DFT-LDA gives As4Se3 in R-3m (at 1.5 GPa) an average volume per atom of 20.7 A^3/atom.
r2SCAN+rVV10 gives Pb2CaSrO6 in Pmc21 a calculated band-gap energy of 1.11 eV.
vdW-DF3-opt2 gives Hg2Cd2Se3S in C2 an average volume per atom of 28.5 A^3/atom.
BEEF-vdW predicts that AgAlP2Se5S in P1 has a heat of formation of -0.33 eV per atom.
HSE06 hybrid DFT predicts that Sr2HfS4 in Pbam has a calculated band-gap energy of 2.43 eV.
MACE-MPA-0 (machine-learned potential) predicts that Nb2ScK3O8 in P-3m1 has a bulk modulus of 40 GPa.
HISS gives SnLiRbCl6 in P312 (under 3 GPa) a calculated minimum direct band gap of 5.155 eV.
PET-MAD-S 1.6 (machine-learned potential) gives Ba2N2F in C2/c (+1% equibiaxial strain in (001)) an average volume per atom of 21.7 A^3/atom.
r2SCAN meta-GGA predicts that zirconium orthogermanate in I41/amd has a static dielectric constant κ of 14.6.
DFT (PBEsol) gives Cd5S4Se in R3m a heat of formation of -0.62 eV per atom.
r2SCAN meta-GGA gives tungsten dinitride in Fd-3m (+1.2% equibiaxial strain in (001)) a softest optical mode frequency at q = 0 (negative if unstable) of 81.43 cm^-1, a directionally averaged lattice thermal conductivity κ_L at 300 K of 4.446 W/m-K, a κ_L (⊥ c, 300 K) of 4.575 W/m-K, a κ_L along the c axis at 300 K of 4.188 W/m-K and a Tr(κ_L)/3 at 300 K with zero isotopic mass variance of 4.451 W/m-K.
DFT (PBEsol) predicts that InCu4Fe in F-43m (remark: not the ground state) has a softest optical mode frequency at q = 0 (negative if unstable) of 59.54 cm^-1.
DFT (PBEsol) gives dimanganese nitride in P63/mmc (under 2 GPa) an average DOS within approximately ±0.2 eV of the Fermi level of 0.849 states/eV per atom.
LAK predicts that CrMn2Ni in P4/mmm has an average DOS within approximately ±0.2 eV of the Fermi level of 1.137 states/eV per atom, an average v_F of 2.058 10⁵ m/s, a spin polarisation in the vicinity of the Fermi level of 6.47 % and a largest single-site spin moment (m_max) of 3.609 μ_B.
r2SCAN meta-GGA predicts that HfGe in P63/mmc has a ρ(300 K) of 17.0 micro-ohm cm. Experimentally, HfGe (Pnma) has a resistivity of 160 μΩ cm (polycrystal, 293 K, four-probe).
PET-OMat-S (machine-learned potential) predicts that KNaAg2C4N4 in P2/m (at 2 GPa) has a softest optical mode frequency at q = 0 (negative if unstable) of 27.84 cm^-1.